Calculations on L21 MnFe2Ga in Fm-3m with HSEsol (remark: not the ground state; doubtful; without LO-TO splitting) yield a maximum zone-center phonon frequency (no LO-TO splitting) of 208 cm-1. With PET-OMat-S (machine-learned potential), we obtain for Mn3Pt2 in P4/mmm (uniaxial strain ∥ [100]: +2%, transverse dimensions constant) (remark: not the ground state; without LO-TO splitting) a maximum zone-center phonon frequency (no LO-TO splitting) of 250 cm-1. With r2SCAN, we obtain for ZrTiPd in P4/nmm (+1.6% biaxial strain in the (001) plane) (remark: without LO-TO splitting) a maximum zone-center phonon frequency (no LO-TO splitting) of 286 cm-1. Calculations on ZrZnBi in I4/mmm with PBEsol (remark: without LO-TO splitting) yield a maximum zone-center phonon frequency (no LO-TO splitting) of 234 cm-1. Calculations on WIn2SbO8 in Cmmm with PET-MAD-S 1.6 (machine-learned potential) (remark: without LO-TO splitting) yield a maximum zone-center phonon frequency (no LO-TO splitting) of 791 cm-1. With PBEsol, we obtain for CuNbO3 in C2/m (remark: without LO-TO splitting) a maximum zone-center phonon frequency (no LO-TO splitting) of 877 cm-1. Calculations on potassium metaniobate (KNbO3) in P4mm (-1.5% axial strain in the [001] direction) with PBEsol (remark: without LO-TO splitting) yield a maximum zone-center phonon frequency (no LO-TO splitting) of 563 cm-1. Experimentally, unstrained KNbO3 (orthorhombic perovskite, Amm2) has a highest zone-centre phonon of 601 cm⁻¹ (ceramic, Raman). Calculations on strontium carbonate (SrCO3) in Imm2 with PBEsol (remark: without LO-TO splitting) yield a maximum zone-center phonon frequency (no LO-TO splitting) of 1444 cm-1. When SrCO3 (Pnma) is measured, the highest zone-centre phonon is 1546 cm⁻¹ (298 K, Raman spectroscopy). Calculations on LaAu2Al in R-3m with PET-OMat-S (machine-learned potential) (remark: doubtful: it relaxed to a cell whose proportions differ from the given one's by over 8%; without LO-TO splitting) yield a maximum zone-center phonon frequency (no LO-TO splitting) of 243 cm-1. Calculations on L21 MnCo2Al with r2SCAN (remark: without LO-TO splitting) yield a maximum zone-center phonon frequency (no LO-TO splitting) of 356 cm-1. Calculations on half-Heusler TaIrGe with HSE06 (remark: without LO-TO splitting) yield a maximum zone-center phonon frequency (no LO-TO splitting) of 215 cm-1. Calculations on Bi4Sb2Se3 in P-3m1 with LDA (remark: without LO-TO splitting) yield a maximum zone-center phonon frequency (no LO-TO splitting) of 156 cm-1. Calculations on HfMoCu in P4/nmm with PBEsol (remark: without LO-TO splitting) yield a maximum zone-center phonon frequency (no LO-TO splitting) of 278 cm-1. With rVV10, we obtain for Ga4TeSeS2 in Cm ((100) plane strained biaxially by +2%, remaining dimensions unchanged) (remark: without LO-TO splitting) a maximum zone-center phonon frequency (no LO-TO splitting) of 302 cm-1. Calculations on Ba2ScBiO6 in R-3 with r2SCAN (remark: doubtful; without LO-TO splitting) yield a maximum zone-center phonon frequency (no LO-TO splitting) of 713 cm-1. With PBEsol, we obtain for In2Al4P3As3 in P3m1 (ε_biax = +1% in the (0001) plane) (remark: without LO-TO splitting) a maximum zone-center phonon frequency (no LO-TO splitting) of 445 cm-1.